DFT results

crystal  symmetry  case  theory  lowest ω<sub>opt</sub>(Γ) (< 0 if imaginary) [cm-1]  ε<sub>∞</sub> (isotropic average)  orientationally averaged refractive index in the long-wavelength limit  birefringence (n<sub>e</sub> − n<sub>o</sub>)  lab value
vacancy-ordered double perovskite rubidium hexachloroplatinate(IV)  Fm-3m  +1% biaxial strain parallel to (001)  r²SCAN+D3(BJ)-ATM  50.51  3.172  1.781  0.001  unstrained Rb2PtCl6 (Fm-3m): refractive index = 1.817 (powder, at 589 nm, grain immersion in white light)